compound & space group & theory & result & experiment \\
\hline
Cr$_2$O$_3$F & P1 & r2SCAN+U & site magnetic moment (max.) 2.30 μ_B; energetic preference for ferromagnetism over the lowest-lying alternative ordering 16 meV per magnetic atom & - \\
NbV$_3$O$_6$ & R$\bar{3}$ & r2SCAN+U & site magnetic moment (max.) 2.09 μ_B; saturation magnetic polarisation J$_s$ 0.00 T; energetic preference for ferromagnetism over the lowest-lying alternative ordering -118 meV per magnetic atom & - \\
NaCrO(SO$_4$) & C2/c & r2SCAN+U & site magnetic moment (max.) 2.20 μ_B; saturation magnetic polarisation J$_s$ 0.00 T; energetic preference for ferromagnetism over the lowest-lying alternative ordering -65.2 meV per magnetic atom & - \\
ZrMnSn & P$\bar{6}$2m & r2SCAN meta-GGA & site magnetic moment (max.) 3.77 μ_B; saturation magnetic polarisation J$_s$ 0.56 T; absolute value of the spin polarization at E$_F$ 7 %; energetic preference for ferromagnetism over the lowest-lying alternative ordering 112 meV per magnetic atom & - \\
KCoCrF$_6$ & F$\bar{4}$3m & r2SCAN+U & site magnetic moment (max.) 2.65 μ_B; saturation magnetic polarisation J$_s$ 0.57 T; energetic preference for ferromagnetism over the lowest-lying alternative ordering 9.3 meV per magnetic atom & - \\
YbSbO$_4$ & I4$_1$md & HSE06 hybrid DFT & site magnetic moment (max.) 0.98 μ_B; saturation magnetic polarisation J$_s$ 0.15 T; energetic preference for ferromagnetism over the lowest-lying alternative ordering 125 meV per magnetic atom & - \\
karelianite (divanadium trioxide) & - & r2SCAN meta-GGA & site magnetic moment (max.) 1.37 μ_B; saturation magnetic polarisation J$_s$ 0.00 T & ordered moment = 1.2 μB (for V) \\
spinel manganese cobaltite & - & r2SCAN meta-GGA & site magnetic moment (max.) 3.79 μ_B; saturation magnetic polarisation J$_s$ 0.00 T; energetic preference for ferromagnetism over the lowest-lying alternative ordering -20 meV per magnetic atom & saturation moment per atom = 0.014 μB (spinel, 0 K, approximate) \\
β-chromium orthophosphate & Cmcm & DFT (PBE) & site magnetic moment (max.) 2.35 μ_B; saturation magnetic polarisation J$_s$ 0.00 T; energetic preference for ferromagnetism over the lowest-lying alternative ordering -21 meV per magnetic atom & ordered moment = 2.5 μB (β, CrVO4 type, for Cr, neutron diffraction) \\
MoBrF$_2$ & Immm & r2SCAN+rVV10 & site magnetic moment (max.) 1.68 μ_B; saturation magnetic polarisation J$_s$ 0.43 T & - \\
Cr$_2$O$_3$(AsO$_4$) & P$\bar{1}$ & r2SCAN+U & site magnetic moment (max.) 2.33 μ_B; saturation magnetic polarisation J$_s$ 0.00 T; energetic preference for ferromagnetism over the lowest-lying alternative ordering -5.2 meV per magnetic atom & - \\
NaSrFe$_2$O$_6$ & P4/mmm & r2SCAN meta-GGA & site magnetic moment (max.) 2.89 μ_B; saturation magnetic polarisation J$_s$ 0.84 T; absolute value of the spin polarization at E$_F$ 42 %; energetic preference for ferromagnetism over the lowest-lying alternative ordering 47 meV per magnetic atom & - \\
K3NiPd2F9 & P-3m1 & r2SCAN+U & site magnetic moment (max.) 1.69 μ_B; saturation magnetic polarisation J$_s$ 0.00 T; energetic preference for ferromagnetism over the lowest-lying alternative ordering -362 meV per magnetic atom & - \\
LuFe$_2$O$_4$ & P1 & r2SCAN+U & site magnetic moment (max.) 3.84 μ_B; saturation magnetic polarisation J$_s$ 0.00 T; energetic preference for ferromagnetism over the lowest-lying alternative ordering -24 meV per magnetic atom & LuFe2O4 (charge-ordered layered rhombohedral-derived, R-3m): saturation moment per atom = 0.4143 μB (magnetisation) \\
K2MnO2 & C2221 & r2SCAN meta-GGA & site magnetic moment (max.) 3.17 μ_B; saturation magnetic polarisation J$_s$ 0.00 T; energetic preference for ferromagnetism over the lowest-lying alternative ordering -164 meV per magnetic atom & - \\
Mn(BF$_4$)F & Cmc2$_1$ & r2SCAN+U & site magnetic moment (max.) 4.13 μ_B; saturation magnetic polarisation J$_s$ 0.00 T; energetic preference for ferromagnetism over the lowest-lying alternative ordering -12 meV per magnetic atom & - \\